half-Heusler yttrium palladium bismuthide in F4̄3m; r2SCAN meta-GGA; ΔH_f: -1.1 eV per atom
KInSe2 in I-42d, (110) surface; HSE06, as a correction to r²SCAN+rVV10; ionization energy of the lowest-energy surface (HSE06): 5.62 eV; depth of the HSE06 conduction band minimum below the vacuum level: 3.40 eV
Co₂AuTe₄(211) slab in Fd3̄m, spin-unpolarized; r²SCAN+rVV10; surface energy per unit area: 0.9 J m-2
sodium cobalt(II) phosphate in Pnma; r²SCAN+rVV10; calculated band gap: 1.8 eV
V5Ge3 in I4/mcm, (321) surface; r2SCAN meta-GGA; surface energy per unit area: 2.0 J m-2
BaPt2O6 in P-31m; r2SCAN meta-GGA; average surface energy of the equilibrium crystal shape: 0.90 J m-2; ECS flatness: 1.385; elongation of the equilibrium morphology: 1; Wulff crystal sphericity: 0.92; formation energy E_f of 5 nm NPs: -1.038 eV per atom
FeCo2B in Pnma, dilute Mo solute; r2SCAN meta-GGA; enthalpy of solution of Mo: 0.08 eV; heat of solution of molybdenum at its solubility limit: 0.66 eV; Mo solute misfit volume ΔV: 4.7 Å^3
Ag3SeF2 in P21/c, (11-1) surface; r²SCAN+rVV10; surface energy per unit area: 0.5 J m-2
TiNbGa in P63/mmc, (11-20) surface; r2SCAN meta-GGA; r²SCAN adsorption energy of F: -2.546 eV
Sc₄CuS₂ in P6₃/mmc; r2SCAN meta-GGA; calculated band gap: 0.0 eV
Zn₈Ge₈Te₈SO₄₇ in P1; PBE0; ΔH_f: -1.3 eV per atom
auricupride (Cu₃Au), (111) surface plane; BEEF-vdW, on RPBE's structures; BEEF-vdW sulfur adsorption energy E_ads: -1.14 eV
Hf₅N₂ in C2/c; DFT (PBEsol); shear modulus G: 91 GPa; Young's modulus: 233 GPa
Ag2CuSbSe4 in I-4; HSE06 with spin-orbit coupling; signed inversion gap at the HSE06 level (positive if normal, negative if inverted): 0.22 eV
SrLa₃Ru in Pm3̄m; r2SCAN meta-GGA; mass density: 5.38 g cm⁻³; formation energy with respect to competing phases: 65 meV per atom; E_coh: 4.13 eV per atom; electronic density of states at the Fermi level N(E_F): 0.80 per eV per atom
cesium strontium iodide in Cmcm; r2SCAN meta-GGA; shear modulus G: 6 GPa; Young's modulus: 16 GPa
ZrRu2 in P63/mmc; r2SCAN meta-GGA; average vacancy-set energy: 2.14 eV
FeZr₃I₃(001) slab in P2₁/m; r2SCAN meta-GGA; non-dissociative H₂ adsorption energy with the r2SCAN functional: -0.11 eV
Gd₂Tl₃Sn₃(112) slab in Pmmm; r2SCAN meta-GGA; vacuum work function: 3.8 eV
MgRh₂Te₄ in C2/m, scheme: MBD-FI, parts: layers; HSE06 without dispersion (on r²SCAN's structures); HSE06 exfoliation energy without dispersion correction: 4.9 meV/Å²
double perovskite NaLa₂RuO₆, Heᵢ; r2SCAN meta-GGA; He binding energy (one added atom): -1.23 eV; excess volume of the cell with one added He atom over the pristine cell: 5.4 Å^3; ΔM_tot of the cell on adding one He atom: 0.00 μB
MgScAlO₄ in P2/m; r2SCAN meta-GGA; ΔH_f: -3.4 eV per atom
Sc₂Cu₂In(111) slab in P4/mbm; r2SCAN meta-GGA; vacuum work function: 3.6 eV
molybdic oxide in Pbcn; HSE06 hybrid DFT; calculated band gap: 2.7 eV; vs lab value: MoO3 (orthorhombic alpha-MoO3, Pnma): band gap = 3.2 eV